{"formula": "SrSbSe₂F", "sg": "P4/nmm, No. 129", "case": "-2.4% biaxial strain in the (001) plane", "xc": "revPBE+D3(BJ)", "volume [Å³ per atom]": 23}
{"formula": "KLaZr2O6", "sg": "Amm2", "xc": "SevenNet-0 (machine-learned potential)", "lowest optical phonon at the zone centre (negative if imaginary) [cm⁻¹]": -28.31}
{"formula": "Sn₂VTe₃S₂Se", "sg": "P3m1, No. 156", "xc": "DFT-LDA", "net moment [μB per atom]": 0.1}
{"formula": "ZnPtO₃", "sg": "Cmcm, No. 63", "case": "at 4 GPa", "xc": "GGA-PBE", "volume [Å³ per atom]": 10}
{"formula": "HgGa2S4", "sg": "P-42m", "experiment": "HgGa2S4 (I-4): refractive index 2.38 (at 10400 nm, in the basal plane, 298 K)", "xc": "GGA-PBE", "remark": "doubtful", "mean electronic relative permittivity": 6.840, "long-wavelength refractive index (mean over directions)": 2.615}
{"formula": "ZrSnHf2Si2O12", "sg": "C2", "case": "-3% uniaxial strain along [010], other dimensions held", "xc": "DFT-LDA", "mean distance to the nearest neighbour [Å]": 1.745, "shortest distance from Sn to its first shell of neighbours [Å]": 1.908, "longest distance from Sn to its first shell of neighbours [Å]": 1.912}
{"formula": "Al₆P₄SbAs", "sg": "Cm, No. 8", "xc": "GGA-PBEsol", "volume [Å³ per atom]": 22}
{"formula": "TaVO₅", "sg": "Pnma, No. 62", "experiment": "volume 16.19 Å³/atom (diffraction)", "xc": "r²SCAN", "volume [Å³ per atom]": 17}
{"formula": "MoSnS₄", "sg": "P2/m, No. 10", "xc": "r2SCAN+rVV10", "calculated band gap [eV]": 0.0}
{"formula": "CaF2-type nickel disilicide", "case": "+1.5% biaxial strain in the (001) plane", "xc": "DFT-LDA", "remark": "without LO-TO splitting", "top optical phonon [cm⁻¹]": 357}
{"formula": "SiGeO₄", "sg": "P2₁/c, No. 14", "case": "+1.5% biaxial strain in the (001) plane", "xc": "r²SCAN", "longest distance from O to its first shell of neighbours [Å]": 1.917, "strain normal to the (001) plane [%]": -0.789}
{"formula": "TiSiC₂", "sg": "P6₃mc, No. 186", "case": "on the lattice of HfSiC2", "xc": "HSEsol", "calculated band gap [eV]": 1.8}
{"formula": "orthorhombic ZnSiN2", "sg": "Pna21", "case": "-3% uniaxial strain along [001], other dimensions held", "xc": "PET-MAD-S 1.6 (machine-learned potential)", "energy relative to the unstrained cell [meV/atom]": 12.75, "uniaxial stress, positive in tension [GPa]": -13.38}
{"formula": "Ag₃CuNi₂Sn₂", "sg": "P4̄m2, No. 115", "case": "+1.6% biaxial strain in the (001) plane", "xc": "r²SCAN", "calculated band gap [eV]": 0.0}
{"formula": "indium nitride (InN)", "sg": "F4̄3m, No. 216", "case": "+2% uniaxial strain along [111]", "experiment": "unstrained InN (3C, F-43m): a = 4.98 Å (298 K); unstrained InN (cubic, F-43m): density 6.97 g/cm³ (X-ray)", "xc": "GGA-PBE", "lattice constant a [Å]": 5.057, "density [g/cm³]": 6.618, "mean distance to the nearest neighbour [Å]": 2.186, "shortest distance from In to its first shell of neighbours [Å]": 2.186, "longest distance from In to its first shell of neighbours [Å]": 2.201, "mean transverse strain [%]": -0.454}
{"formula": "Ba₂AgSb", "sg": "Fm3̄m, No. 225", "case": "+1% biaxial strain in the (110) plane", "xc": "PBE+D3(BJ)", "energy relative to the unstrained cell [meV/atom]": 1.366, "mean in-plane stress, positive in tension [GPa]": 0.612}
{"formula": "pyrargyrite (silver thioantimonite)", "case": "-1.6% biaxial strain in the (0001) plane", "experiment": "unstrained Ag3SbS3 (R3c): volume 21.91 Å³/atom (diffraction)", "xc": "PET-OMAD-S+D3(BJ) (machine-learned potential)", "volume [Å³ per atom]": 20}
{"formula": "ZrGeSi₂O₈", "sg": "P2/m, No. 10", "case": "+2% biaxial strain in the (100) plane, other dimensions held", "xc": "DFT-LDA", "calculated band gap [eV]": 1.2}
{"formula": "trigonal Te", "sg": "P3121", "case": "+2% biaxial strain in the (0001) plane, other dimensions held", "xc": "PBE+D3(BJ)", "lowest optical phonon at the zone centre (negative if imaginary) [cm⁻¹]": 80.28}
{"formula": "KNaNiF₄", "sg": "Fmm2, No. 42", "case": "+2% biaxial strain in the (110) plane", "xc": "GGA-PBE", "calculated band gap [eV]": 1.7}
{"formula": "CdSnO₂", "sg": "P4/mmm, No. 123", "xc": "PET-OMat-S (machine-learned potential)", "bulk modulus [GPa]": 110}
{"formula": "Ge₃Si₅", "sg": "Cm, No. 8", "case": "+3% uniaxial strain along [100], other dimensions held", "xc": "GGA-PBE", "calculated smallest direct gap [eV]": 0.861}
{"formula": "CuPt-ordered InGaP₂", "case": "-2.4% biaxial strain in the (10-10) plane", "xc": "GGA-PBE", "lowest optical phonon at the zone centre (negative if imaginary) [cm⁻¹]": 57.91}
{"formula": "scandium tantalate (ScTaO₄)", "sg": "Cmc2₁, No. 36", "xc": "MACE-MPA-0+D3(BJ) (machine-learned potential)", "lowest optical phonon at the zone centre (negative if imaginary) [cm⁻¹]": 56.75}